GGA-PBE predicts that rhombohedral zinc tin trioxide [R3c, #161] (+2% biaxial strain in the (0001) plane) has an atomic volume of 12.0 Å^3/atom.

GGA-PBEsol predicts that orthorhombic nickel monosilicide [Pmmn, #59] (remark: without LO-TO splitting) has a top zone-centre optical mode of 426 cm⁻¹. When NiSi (Pnma) is measured, the highest zone-centre phonon is 398 cm⁻¹ (film, Raman scattering at room temperature).

LAK predicts that Ta3AlC2 [P63/mmc] (+3.6% biaxial strain in the (0001) plane, other dimensions held) has a mean density of states in a window of roughly ±0.4 eV centred on E_F of 0.257 states/eV per atom.

PBE+U gives Cs2LiNi3F12 [C2/m] an atomic volume of 14.7 Å^3/atom.